DFT results

| crystal | space group | system | theory | result | lab value |
|---|---|---|---|---|---|
| CuInSnTe₄ | I4̄ | - | HSE06 | calculated density 5.768 g/cc; mean distance to the closest neighbouring atom 2.679 Å; lattice parameter along the a axis 6.134 Å; length of lattice vector c 12.36 Å; average nearest-neighbor distance at the 4-coordinate Cu site 2.632 Å | - |
| CdHg₃MgSe₅ | C222 | - | r2SCAN | hole eff. mass (directional harmonic avg.) 0.121 m_0; energy relative to the ordered Imm2 structure 1.026 meV/atom | - |
| Ta₂TiSi₃C₆ | P3m1 | - | PBEsol | cell volume per atom 11.9 Å³ per atom | - |
| K₂SrMnV₂O₈ | P3̄m1 | - | HSE06 | calculated density 3.697 g/cc; mean distance to the closest neighbouring atom 1.917 Å; lattice parameter along the a axis 5.684 Å; length of lattice vector c 7.232 Å; average nearest-neighbor distance at the 6-coordinate Sr site 2.749 Å | - |
| Fe3Pt2Ni | C2/m | at 3 GPa | HSE06 | magnetic moment 1.87 Bohr magnetons per atom | - |
| MnRu₄CuGa₂ | P4/mmm | - | PBEsol | calculated density 10.62 g/cc; mean distance to the closest neighbouring atom 2.558 Å; lattice parameter along the a axis 4.186 Å; length of lattice vector c 5.905 Å; average nearest-neighbor distance at the 8-coordinate Ru site 2.562 Å | - |
| AgNi₂AsO₆ | R3 | moments aligned ferromagnetically | r2SCAN | lattice parameter along the a axis 4.969 Å; length of lattice vector c 14.40 Å; calculated density 6.409 g/cc; mean distance to the closest neighbouring atom 1.899 Å | - |
| rock salt tantalum(IV) carbide | - | - | r2SCAN | cell volume per atom 11.1 Å³ per atom | volume 11.04 Å³/atom (diffraction) |